{"compound": "TiSnSi2O8", "space_group": "P3", "system": "ordered, space group P3, 50% unlike pairs", "method": "rigid-ion Morse (force field)", "mean atomic volume [Å^3/atom]": 20.0}
{"compound": "TiWZn6", "space_group": "P4/mmm", "method": "vdW-DF2", "mean atomic volume [Å^3/atom]": 15.3}
{"compound": "InGaPAs", "space_group": "P3m1", "system": "at 3 GPa", "method": "GFN1-xTB (tight binding)", "mean atomic volume [Å^3/atom]": 23.4}
{"compound": "Pb2ZnF6", "space_group": "I4/mmm", "method": "r2SCAN+rVV10", "mean atomic volume [Å^3/atom]": 13.5}
{"compound": "CoAgSi2", "space_group": "Pmn21", "method": "DFT-PBEsol", "mean atomic volume [Å^3/atom]": 14.5}
{"compound": "GePSe3", "space_group": "P21/c", "method": "vdW-DF2", "mean atomic volume [Å^3/atom]": 28.0}
{"compound": "gray tin (Sn)", "experiment": "volume = 34.19 Å³/atom (diffraction)", "method": "rev-vdW-DF2", "mean atomic volume [Å^3/atom]": 37.4}
{"compound": "hexagonal BaTiO3", "space_group": "P63/mmc", "experiment": "volume = 13.21 Å³/atom (296 K, diffraction)", "method": "optB88-vdW", "mean atomic volume [Å^3/atom]": 13.6}
{"compound": "wurtzite GaSb", "space_group": "P63mc", "system": "at 2 GPa", "method": "PET-MAD-S 1.6 (machine-learned potential)", "mean atomic volume [Å^3/atom]": 27.9}
{"compound": "Ba2FeMoSe6", "space_group": "I4/m", "method": "PET-OMat-S (machine-learned potential)", "mean atomic volume [Å^3/atom]": 26.0}
{"compound": "HfZr4S10", "space_group": "I4/m", "method": "SevenNet-0 (machine-learned potential)", "mean atomic volume [Å^3/atom]": 20.5}
{"compound": "double perovskite Cs2InBiBr6", "space_group": "Fm-3m", "method": "CHGNet 0.3.0+D3(BJ) (machine-learned potential)", "mean atomic volume [Å^3/atom]": 41.2}
{"compound": "PtPd2", "space_group": "I4/mmm", "system": "under uniaxial strain of +1% in the [100] direction", "method": "DFT-PBE", "mean atomic volume [Å^3/atom]": 15.4}
{"compound": "Zr12MnCoTe4", "space_group": "P-62m", "system": "(0001) biaxial strain, ε = +1%", "method": "SevenNet-0 (machine-learned potential)", "mean atomic volume [Å^3/atom]": 21.7}
{"compound": "alpha-Gd", "experiment": "volume = 33.05 Å³/atom (106 K, diffraction)", "method": "DFT-PBEsol", "mean atomic volume [Å^3/atom]": 31.3}
{"compound": "GdNi5", "space_group": "P6/mmm", "experiment": "volume = 13.79 Å³/atom (diffraction)", "method": "DFT-PBEsol", "mean atomic volume [Å^3/atom]": 13.1}
{"compound": "Sb4O3S3", "space_group": "C2", "method": "MACE-MPA-0+D3(BJ) (machine-learned potential)", "mean atomic volume [Å^3/atom]": 21.2}
{"compound": "CoAl3", "space_group": "P4/mmm", "system": "under uniaxial strain of +2.4% in the [100] direction", "method": "DFT-r2SCAN", "mean atomic volume [Å^3/atom]": 13.9}
{"compound": "Cd5ZnS5Se", "space_group": "P3m1", "method": "DFT-PBE", "mean atomic volume [Å^3/atom]": 25.6}
{"compound": "Ag2PbO2", "space_group": "C2/c", "system": "-1.5% biaxial strain in the (001) plane", "experiment": "unstrained Ag2PbO2 (C2/c): volume = 17.34 Å³/atom (diffraction)", "method": "DFT-PBE", "mean atomic volume [Å^3/atom]": 18.4}
{"compound": "cubic SrRuO3", "space_group": "Pm-3m", "experiment": "SrRuO3 (Pnma): volume = 12.08 Å³/atom (diffraction)", "method": "DFT-PBE", "mean atomic volume [Å^3/atom]": 12.5}
{"compound": "WC-type NbN", "system": "under 4 GPa pressure", "experiment": "NbN (P-6m2) at ambient pressure: volume = 10.44 Å³/atom (diffraction)", "method": "DFT-PBE", "mean atomic volume [Å^3/atom]": 10.8}
{"compound": "SbBN2", "space_group": "R3m", "system": "(0001) biaxial strain, ε = -0.8%", "method": "PET-OMAD-S (machine-learned potential)", "mean atomic volume [Å^3/atom]": 10.4}
{"compound": "Au2SbAsO8", "space_group": "C2", "method": "MACE-MPA-0 (machine-learned potential)", "mean atomic volume [Å^3/atom]": 17.9}
{"compound": "SnGeSe4", "space_group": "P-1", "method": "PBE+D3(BJ)", "mean atomic volume [Å^3/atom]": 23.8}
{"compound": "HfTi7N8", "space_group": "P2/m", "system": "-1.5% biaxial strain in the (100) plane", "method": "GFN1-xTB (tight binding)", "mean atomic volume [Å^3/atom]": 9.1}
{"compound": "hexagonal La2O3", "space_group": "P-3m1", "system": "-2.4% biaxial strain in the (0001) plane", "experiment": "unstrained La2O3 (Ia-3): volume = 18.62 Å³/atom (diffraction)", "method": "MS2", "mean atomic volume [Å^3/atom]": 15.9}
{"compound": "Ca3Zr3Sn2C2", "space_group": "P-4m2", "system": "-0.5% biaxial strain in the (100) plane", "method": "SevenNet-0 (machine-learned potential)", "mean atomic volume [Å^3/atom]": 20.9}
{"compound": "Bi3SbTe6", "space_group": "R3m", "system": "(001) biaxial strain, ε = +0.5%", "method": "PET-OMat-S+D3(BJ) (machine-learned potential)", "mean atomic volume [Å^3/atom]": 33.5}
{"compound": "Mn2SiO4", "space_group": "I-42m", "experiment": "Mn2SiO4 (Pnma): volume = 11.61 Å³/atom (diffraction)", "method": "DFT (LDA)", "remark": "not the ground state", "mean atomic volume [Å^3/atom]": 13.0}
{"compound": "Sn3Si5C4Ge4", "space_group": "Pm", "method": "DFT-PBEsol", "mean atomic volume [Å^3/atom]": 16.7}
{"compound": "HfZr2TaN4", "space_group": "P4mm", "method": "MACE-MPA-0 (machine-learned potential)", "mean atomic volume [Å^3/atom]": 11.8}